Calculated properties

WSeICl2 (Immm) by r2SCAN+rVV10 -> V/N 26.7 A^3/atom
MgSn2F6 (C2/c) by PBE -> V/N 21.5 A^3/atom
InOCl (Pmmn) by HSEsol -> V/N 20.4 A^3/atom
Cs2SiF6 (P63mc) by r²SCAN -> V/N 18.4 A^3/atom; vs observed: Cs2SiF6 (Fm-3m): volume = 19.52 Å³/atom (diffraction)
CsHgOF (P21/m) by HSE06 -> V/N 29.3 A^3/atom
ScZrNiC3 (P4/nmm) by r²SCAN -> V/N 11.2 A^3/atom
FeNiSi2 (R3) by r²SCAN -> V/N 10.8 A^3/atom
NaC4N3 (P-1) by r²SCAN -> V/N 15.5 A^3/atom
cubic perovskite KBiO3 by r²SCAN -> V/N 14.8 A^3/atom
Co2TiO4 (R3m) by r2SCAN+U+rVV10 -> V/N 10.7 A^3/atom
zinc-blende InP (F-43m) by r2SCAN+rVV10 -> V/N 25.5 A^3/atom; vs observed: volume = 25.41 Å³/atom (diffraction)
Lu3GaGe (Pmc21) by r²SCAN -> V/N 22.7 A^3/atom
RaAgF6 (P-1) by r2SCAN+rVV10 -> V/N 14.8 A^3/atom
Li3Zr5N7 (P3m1) by r²SCAN -> V/N 11.6 A^3/atom
LuHfPt4Sn2 (P63/mmc) by r²SCAN -> V/N 18.9 A^3/atom
Cs4PbMnTe4 (I-4) by PBE -> V/N 46.7 A^3/atom